Calculated properties

At the r2SCAN level, orthorhombic AgSi₂P₃ (#36) shows a volume of 19.6 Å³/atom.

According to r2SCAN, Sc3O2S2 (R-3m) has a volume of 14.8 Å³/atom.

According to r2SCAN, Cu7S3Cl4 (I-4m2) has a volume of 18.7 Å³/atom.

At the r2SCAN level, hexagonal lanthanum tungsten boride (LaWB₄) (#191) shows a volume of 10.8 Å³/atom.

At the r2SCAN+U level, trigonal nickel titanium oxide (Ni₁₅Ti₄O₂₄) (#164) shows a volume of 10.1 Å³/atom.

According to r2SCAN+rVV10, monoclinic Sc₃Ge₂SbTe₈ (#8) has a volume of 29.7 Å³/atom.

At the r2SCAN level, monoclinic W₆O₁₅N (#6) shows a volume of 13.4 Å³/atom.

According to r2SCAN, rhombohedral Sr₆Tl₂Ga₉Al₆Ge₃₁ (#146) has a volume of 23.1 Å³/atom.

At the r2SCAN level, hexagonal scandium zirconium boride (ScZr₂B₆) (#191) shows a volume of 10.2 Å³/atom.

At the r2SCAN level, cubic platinum phosphide (PtP₃) (#204) shows a volume of 16.9 Å³/atom.

According to r2SCAN+U, rhombohedral bismuth copper iron oxide (Bi₂CuFeO₆) (#146) has a volume of 12.1 Å³/atom.

According to r2SCAN, tetragonal lanthanum bismuth titanium oxide (La₂Bi₂Ti₂O₃) (#139) has a volume of 20.3 Å³/atom.

At the r2SCAN level, Pt4SeS3 (P-42m) shows a volume of 19.4 Å³/atom.

According to r2SCAN, trigonal sodium lanthanum aluminum silicide (NaLaAl₃Si₅) (#156) has a volume of 21.4 Å³/atom.

According to r2SCAN+rVV10, hexagonal Ti₃Os₃SiP₂ (#189) has a volume of 13.9 Å³/atom.

In the lab, Ti4O7 (P-1) shows a volume of 10.57 Å³/atom (diffraction). At the r2SCAN level, monoclinic tetratitanium heptaoxide (#12) shows a volume of 10.9 Å³/atom.

According to HSE06, orthorhombic titanium tin oxide (Ti₃Sn₂O₁₀) (#35) has a volume of 11.0 Å³/atom.

Measurements on GeSe (Pnma) find a volume of 22.91 Å³/atom (diffraction). At the r2SCAN+rVV10 level, rhombohedral germanium monoselenide (#166) shows a volume of 23.8 Å³/atom.

At the optB86b-vdW level, rhombohedral platinum titanium oxide (Pt₃TiO₈) (#166) shows a volume of 12.1 Å³/atom.

According to r2SCAN, tetragonal intermetallic MgRhIn (#131) has a volume of 20.2 Å³/atom.

According to r2SCAN+rVV10, orthorhombic rubidium indium arsenide (Rb₆In₃As₅) (#64) has a volume of 33.9 Å³/atom.

At the r2SCAN+U level, rhombohedral nickel manganese fluoride (NiMn₂F₆) (#146) shows a volume of 13.5 Å³/atom.

According to r2SCAN, tetragonal yttrium molybdenum aluminum boride (YMo₂Al₄B) (#139) has a volume of 16.4 Å³/atom.

At the HSE06 level, orthorhombic manganese tantalum oxide (Mn₃TaO₈) (#65) shows a volume of 10.1 Å³/atom.

At the r2SCAN+rVV10 level, monoclinic magnesium telluride (MgTe₉) (#5) shows a volume of 33.2 Å³/atom.

According to r2SCAN, trigonal neodymium cadmium sulfide (Nd₄Cd₁₅S₂₁) (#157) has a volume of 26.3 Å³/atom.

When GeS (Pnma) is measured, the volume is 20.48 Å³/atom (diffraction). At the r2SCAN+D4 level, orthorhombic GeS (Pnma) shows a volume of 21.3 Å³/atom.

According to r2SCAN, K3Ta2As (Cmcm) has a volume of 47.2 Å³/atom.

According to r2SCAN+rVV10, tetragonal yttrium thorium bismuth telluride (YThBi₃Te) (#129) (without spin polarization) has a volume of 30.7 Å³/atom.

At the r2SCAN level, tetragonal titanium vanadium oxide (TiV₂O₆) (#136) shows a volume of 10.0 Å³/atom.

According to r2SCAN+rVV10, K2LiCoH6 (P-3m1) has a volume of 12.3 Å³/atom.

At the r2SCAN+D4 level, orthorhombic iodine bromide (#62) shows a volume of 36.4 Å³/atom.